DFT results

Pt2SbTe3 in P-3m1 by r²SCAN+rVV10 -> Fermi-level DOS including spin-orbit effects 0.32 per eV per atom
Ir2FeAl in Fm-3m by r²SCAN -> mean atomic volume 13.5 Å3/atom
Sc4CuAg in F-43m by r²SCAN -> average Bader charge of Sc 1.24 e, average Bader charge of Cu -2.42 e, average Bader charge of Ag -1.88 e
MgTiCu4In2 in P4/mmm by r²SCAN -> rigidity modulus 45.2 GPa, Young's modulus 119 GPa, Poisson's ratio 0.32, mass density 7.54 g cm⁻³, inverse volume compressibility 107 GPa, AU 2.6
Ba4AgIn3 in P4/mmm by r²SCAN -> ΔHf -0.45 eV/atom
K2Fe3(P2O7)2·2H2O in P21/c by r²SCAN+U -> K-site Vzz 0.96 ×10²¹ V/m², K-site field-gradient asymmetry parameter 0.52, magnitude of CQ(K) 1.41 MHz, max. NQR freq. (K) 0.734 MHz
TbNb6Sn6 in P6/mmm by r²SCAN -> unscreened intraband plasma energy 2.32 eV, lowest unscreened intraband plasma energy over electric-field directions 2.03 eV, lowest bulk plasmon energy 17.14 eV, αs (opaque sample) 45 %, luminous transmittance of a 10 nm thick film 25 %, hyperbolic spectral bandwidth Δ(ħω) 0.00 eV
tetragonal niobium oxide phosphate by r²SCAN -> rigidity modulus 59.3 GPa, Young's modulus 134 GPa, Poisson's ratio 0.13, mass density 4.00 g cm⁻³, inverse volume compressibility 59.6 GPa, AU 0.95
Ti2MoCu in P4/mmm by r²SCAN -> elastic tensor component C11 235 GPa, elastic tensor component C12 139 GPa, elastic tensor component C13 99.9 GPa, elastic tensor component C33 223 GPa, elastic tensor component C44 28.0 GPa, elastic tensor component C66 38.2 GPa
CsCrO3Cl (caesium chlorochromate) in Pnma by r²SCAN -> elastic tensor component C11 23.0 GPa, elastic tensor component C12 11.9 GPa, elastic tensor component C13 8.1 GPa, elastic tensor component C22 24.6 GPa, elastic tensor component C23 6.0 GPa, elastic tensor component C33 27.5 GPa
SnHBr3 in P21/c by r²SCAN+rVV10 -> mean Bader basin volume V_Bader of Sn 25.2 Å3, mean Bader basin volume V_Bader of H 5.3 Å3, mean Bader basin volume V_Bader of Br 37.7 Å3
Sr(BrO3)2 (strontium bromate) in Cc by r²SCAN -> electron effective mass at 2° from [101] 2.7 m_e, electron effective mass me* along the b direction 7.6 m_e, electron effective mass at 3° from [10−1] 8.4 m_e
Ba5Sr2Ca5 in C2/m by r²SCAN -> ΔHf 0.02 eV/atom
Cr3Sb(PO4)6 in P1 by r²SCAN+U -> magnetic ordering (Curie) temperature 179 K, mean-field transition temperature TMF 366 K, TCW 286 K, spin wave (SW) bandwidth WSW 252 meV, spin-wave stiffness 280 meV Å², exchange stiffness coefficient 1.3 pJ/m
CaIr4P3 in P4/mmm by r²SCAN -> elastic tensor component C11 352 GPa, elastic tensor component C12 190 GPa, elastic tensor component C13 83.7 GPa, elastic tensor component C33 247 GPa, elastic tensor component C44 70.9 GPa, elastic tensor component C66 185 GPa
Cs2MgMnH6 in P-3m1 by r²SCAN -> H-site Vzz 0.60 ×10²¹ V/m², H-site field-gradient asymmetry parameter 0.71, magnitude of CQ(H) 0.042 MHz, max. NQR freq. (H) 0.038 MHz
K2BO3 in P63/mmc by r²SCAN shifted to the HSE06 gap -> calculated E_onset − Eg 0.10 eV, optical absorption edge at 10 μm⁻¹ (direct transitions only) 2.18 eV, optical absorption coefficient for vertical transitions at a wavelength of 589 nm 0.00 per μm, limiting efficiency of a 0.5-micrometre-thick solar cell based on the direct absorption spectrum 15.0 %
C4H13N3NiO6V2 in P-1 by r²SCAN+rVV10 -> mean atomic volume 9.4 Å3/atom
Rb2LaBiTe4 in P2/m by r²SCAN+rVV10 -> mean atomic volume 39.4 Å3/atom
Li2Mg2NiPtIn2 in P-4m2 by r²SCAN -> ε2^inter(0.5 eV) 49, ε2^inter(0.75 eV) 26, ε2^inter(1 eV) 11, ε2^inter(1.25 eV) 6.4, ε2^inter(1.5 eV) 6.4, ε2^inter(2 eV) 8.6
scheelite-type ScVO4 in I41/a by r²SCAN -> calculated band gap 2.77 eV; vs experiment: ScVO4 (I41/amd): optical gap 3.49 eV (77 K, lowest band of the luminescence excitation spectrum)
LiGa3I4 in I4/mmm by r²SCAN+rVV10 shifted to the HSE06 gap -> refractive index perpendicular to the c axis at 589 nm 3.23, nc(589 nm) 3.12
Ba3Au4In4 in I-43m by r²SCAN -> ε2^inter(3 eV) 7.7, ε2^inter(5 eV) 4.5
C26H28Cl2N4O2RuS2 in C2 by HSE06 -> calculated direct band gap 3.12 eV, calculated band gap with SOC 3.00 eV